Computed values

* GaSc₅N₆ in Amm2: r2SCAN calculated band-gap energy 1.14 eV
* W₂GeSiO₈ in I-4: r2SCAN+rVV10 density of states within about 0.4 eV of the Fermi energy 0.395 states/eV per atom
* InGaAl₂O₆ in R3, (0001)-plane biaxial strain: -3.6%: GW (G0W0 from PBE) calculated band-gap energy 5.40 eV
* GaAl4PAs4 in R3m, +1% biaxial strain in the (0001) plane: r2SCAN volume 22.7 Å³ per atom
* Pb₂SnZr₃O₉ in P-3m1: r2SCAN+rVV10 volume 14.3 Å³ per atom
* WMoN2 in P63/mmc, +1.5% biaxial strain in the (0001) plane: r2SCAN volume 10.3 Å³ per atom
* Pb₂HfTiO₆ in Pmm2: r2SCAN (remark: doubtful) electron effective mass m* 1.25 m0
* Ag₃Sb in Pmm2: PET-OMat-S (machine-learned potential) shear modulus (VRH average) 16.15 GPa, Young's modulus E in the Hill approximation 44.89 GPa, Poisson's ratio (Hill) 0.390, longitudinal wave velocity of the polycrystalline aggregate 3.123 km/s, transverse elastic wave velocity in the polycrystal 1.329 km/s, elastic-constant Debye temperature T_D 164.2 K
* ζ-FeZn₁₃, under +4.5% shear between [100] and [010]: PBEsol calculated band-gap energy 0.00 eV
* KLaZr₂O₆ in Pmm2: PBE ΔE_f -3.19 eV/atom
* Al3Se2S, sheet: PBE IP 5.92 eV
* AgBiV₄O₁₂ in P-1, under 5 GPa: GLLB-SC calculated direct band gap 1.621 eV
* Hf₃Ti₃C₄ in P3m1, under 16 GPa: WC calculated band-gap energy 0.00 eV
* CuZn5O6 in P31m: MACE-MPA-0 (machine-learned potential) C44 29.29 GPa, Poisson's ratio (Hill) 0.382, longitudinal wave velocity of the polycrystalline aggregate 5.571 km/s, transverse elastic wave velocity in the polycrystal 2.437 km/s, elastic-constant Debye temperature T_D 354.3 K
* ZnHfF6 in Fm-3m, -3.6% biaxial strain in the (110) plane: PBE volume 16.2 Å³ per atom
* PbFCl-type BaFI, -1.5% [110] uniaxial strain: PET-MAD-S 1.6 (machine-learned potential) volume 29.2 Å³ per atom; vs experiment: unstrained BaFI (P4/nmm): volume 28.74 Å³/atom (diffraction)
* InGaAl₂P₄ in R3m, -1.5% [0001] uniaxial strain: PBEsol calculated direct band gap 1.156 eV
* KCu₃O₂ in R-3m: WC ΔE_f -0.57 eV/atom
* Fe₆GaBi in P-6m2, alternating spin-up and spin-down (0001) planes: PBEsol net spin moment 0.03 μB per atom
* Ca₂TiVO₆ in P4/mmm: PBEsol (remark: doubtful) unit-cell parameter a 5.377 Å, unit cell dimension c 3.802 Å, density ρ 4.154 g/cm3, average nearest-neighbor distance 2.045 Å
* Ta₃NbO₁₀ in Pm: PBE (remark: doubtful) directional harmonic mean hole mass ⟨1/m_h*⟩⁻¹ 2.211 m0
* In₂Ga₃As₅ in C2, under uniaxial strain of -3.6% in the [100] direction, other dimensions fixed: SevenNet-l3i5 (machine-learned potential) E(ε) − E(0) 9.510 meV atom⁻¹, uniaxial stress (+ tensile, − compressive) -3.265 GPa
* NbN (niobium mononitride) in I4₁md: PBEsol calculated direct band gap 0.619 eV
* MgZn₅S₆ in Cm, under 6 GPa: MACE-MPA-0 (machine-learned potential) volume 19.2 Å³ per atom
* MgZnO₂ in P4/mmm, under uniaxial strain of -2.4% in the [110] direction, other dimensions fixed: HSE06@PBE calculated direct band gap 4.414 eV; vs experiment: MgZnO2 (alloy, P63mc): band gap 4.5 eV (film)
* B3 beryllium sulphide, -1.5% [001] uniaxial strain: r2SCAN density ρ 2.373 g/cm3, average nearest-neighbor distance 2.106 Å, shortest Be–neighbor distance in the first coordination shell 2.106 Å, longest center-to-vertex distance in the Be coordination polyhedron 2.106 Å, avg. transverse strain ε_T 0.437 %; vs experiment: unstrained BeS (ZnS type, F-43m): density 2.36 g/cm³
* LiSbSe₂ in R-3m: PBE ΔE_f -0.64 eV/atom
* Hf₄CoIr₃Sb₄ in P-43m, -3% [111] uniaxial strain: MACE-MPA-0 (machine-learned potential) E(ε) − E(0) 10.13 meV atom⁻¹, uniaxial stress (+ tensile, − compressive) -5.277 GPa
* InScNP in P3m1, +2.25% biaxial strain in the (0001) plane: HSE06 calculated band-gap energy 1.80 eV
* ScIn₃O₆ in R3, (0001)-plane biaxial strain: -0.8%: PBE calculated band-gap energy 2.12 eV
* Cs₂RbCr₂F₉ in P6₃/mmc: PBE+U net spin moment 0.00 μB per atom
* Fe₂Ga in Cmmm: PBEsol density of states within about 0.4 eV of the Fermi energy 0.858 states/eV per atom, maximum atom-resolved spin moment 1.972 μ_B